Simulation summary

crystal & space group & case & lab value & functional & remark & result \\
\hline
Sr$_{3}$GeS$_{2}$ & C2/m & (312) face & - & r²SCAN+rVV10 & - & electron work function 2.35 eV \\
Zr$_{4}$B$_{6}$S & P6$_{3}$/mmc & - & - & PBEsol & - & volume 11.3 Å3/atom \\
La$_{3}$SbO$_{3}$ & Pnma & - & La3SbO3 (C2/m): volume 22.02 Å³/atom (293 K, diffraction) & r²SCAN & - & volume 22.3 Å3/atom \\
SrTa$_{2}$Si$_{4}$O$_{14}$ & Cmm2 & - & - & r²SCAN & - & magnetic moment 0.00 Bohr magnetons per atom \\
CsHgCl$_{3}$ & Pnma & - & - & r²SCAN & - & enthalpy of formation -1.38 eV atom⁻¹ \\
Mg$_{2}$AlTaO$_{6}$ & R3 & - & - & HSE06 & - & enthalpy of formation -2.96 eV atom⁻¹ \\
B2 nickel monoaluminide & - & (211) face, nonmagnetic calculation & NiAl (CsCl structure (B2), Pm-3m): work function 4.81 eV ((110) face, photoemission low-energy cutoff) & r²SCAN & - & electron work function 4.68 eV \\
Sc$_{3}$O$_{2}$S$_{2}$ & R-3m & - & - & r²SCAN+rVV10 & - & enthalpy of formation -3.02 eV atom⁻¹ \\
Rb2SnTe3 & P-1 & temperature: 300 & - & Boltzmann equation in PET-MAD, on a structure that the potential relaxed and DFT didn't & - & average lattice thermal conductivity at room temperature from the Boltzmann transport equation with a machine-learned potential 0.33 W/m·K; lattice thermal conductivity (LTC) along the highest-LTC direction, MLFF-based BTE, 300 K 0.41 W/m·K; smallest principal value of the MLIP-based BTE lattice thermal conductivity tensor at room temperature 0.21 W/m·K; κ$_{L}$,max/κ$_{L}$,min at room temperature (MLIP, BTE) 1.92; directionally averaged lattice thermal conductivity κ$_{L}$ of the isotopically pure crystal at room temperature from the phonon BTE with an ML potential 0.33 W/m·K; phonon ⟨Γ/ω⟩ at room temperature (MLIP, BTE) 6.58 % \\
CuAl$_{2}$Si$_{2}$As$_{5}$ & P1 & (101) face & - & r²SCAN & may be polar & surface energy σ 0.90 J m⁻² \\
ZrTaTe$_{6}$ & Pm & - & - & r²SCAN+D4 & - & volume 28.6 Å3/atom \\
Sr$_{2}$NiTiO$_{5}$ & P4/mmm & - & - & HSE06 & - & computed bandgap energy 3.39 eV \\
Re$_{5}$Si$_{3}$ & I4/mcm & - & Re5Si3 (phase not stated): density 15.44 g/cm³ (X-ray) & LDA & - & calculated density 15.92 g/cc; formation energy with respect to competing phases 199 meV/atom; total DOS at the Fermi energy 0.66 per eV per atom \\
RbNi$_{2}$F$_{6}$ & Fd-3m & - & - & r²SCAN & - & polarization-dependent reflectance difference (555 nm) 0 points \\
BaRu3Ge2 & P6/mmm & - & - & r²SCAN & - & magnetic moment 0.00 Bohr magnetons per atom \\
CdAu$_{2}$O$_{4}$ & I4$_{1}$/a & temperature: 300, grain: 50 & - & Boltzmann equation in PET-MAD, on a structure that the potential relaxed and DFT didn't & - & average lattice thermal conductivity at room temperature from the Boltzmann transport equation with a machine-learned potential 6.55 W/m·K; lattice thermal conductivity (LTC) along the highest-LTC direction, MLFF-based BTE, 300 K 6.85 W/m·K; smallest principal value of the MLIP-based BTE lattice thermal conductivity tensor at room temperature 5.96 W/m·K; κ$_{L}$,max/κ$_{L}$,min at room temperature (MLIP, BTE) 1.15; directionally averaged lattice thermal conductivity κ$_{L}$ of the isotopically pure crystal at room temperature from the phonon BTE with an ML potential 6.60 W/m·K; phonon ⟨Γ/ω⟩ at room temperature (MLIP, BTE) 1.40 % \\
BIT & Pc & - & - & Boltzmann equation in the hybrid HSE06 & - & κ$_{C}$/(κ$_{P}$ + κ$_{C}$) at room temperature (phonon BTE, HSE06) 67.93 %; ratio of largest to smallest principal lattice thermal conductivity at room temperature from the phonon Boltzmann equation at the HSE06 level 1.55; smallest eigenvalue of κ$_{lat}$ (HSE06, phonon BTE, T = 300 K) 0.92 W/m·K; mode-averaged phonon linewidth normalized by frequency at room temperature with the HSE06 hybrid functional 7.6 %; average κ$_{L}$ at room temperature (HSE06, BTE) 1.26 W/m·K \\
Ba$_{2}$Sn & Fm-3m & (111) face & - & r²SCAN+rVV10 & - & surface energy σ 0.40 J m⁻² \\
Au$_{3}$TaTe$_{4}$ & P-43m & temperature: 300, bands: hse06, carriers: holes, doping: 19 & - & strained cells' levels (r²SCAN, without spin-orbit coupling) & - & deformation potential constant for holes 1.6 eV \\
Sr2IrO4 & Cmce & - & Sr2IrO4 (layered perovskite, K2NiF4-derived, I41/acd): smallest direct gap 0.43 eV (single crystal, 10 K, spectroscopic ellipsometry) & r²SCAN & - & computed smallest direct gap 0.25 eV \\
TiBeC & P6$_{3}$/mmc & - & - & r²SCAN & - & intrinsic resistivity at 300 K 10.1 micro-ohm cm \\
Lu$_{3}$ScSi$_{4}$O$_{14}$ & P2 & temperature: 300 & - & r²SCAN & - & lattice thermal conductivity along the most conductive direction at room temperature (BTE, r2SCAN) 7.45 W/m·K; directionally averaged lattice thermal conductivity κ$_{l}$ at room temperature for a monoisotopic composition (Peierls–Boltzmann equation, r2SCAN) 6.48 W/m·K; four-phonon scattering rate of heat-carrying phonons normalized to their total rate at room temperature (Boltzmann equation, r2SCAN functional) 9.2 %; phonon MFP at 50% of cumulative κ$_{L}$ at room temperature from the Boltzmann transport equation with r2SCAN 80.6 nm; κ$_{L}$ along a at room temperature (BTE, r2SCAN) 7.13 W/m·K; phonon thermal conductivity along b at room temperature from r²SCAN Boltzmann transport calculations 4.86 W/m·K \\
LiAgGe2Cl6 & Pa-3 & (100) surface & - & r²SCAN & - & surface energy σ 0.12 J m⁻² \\
Na2LiCl2 & P-3m1 & - & - & r²SCAN+rVV10 & - & enthalpy of formation -1.66 eV atom⁻¹ \\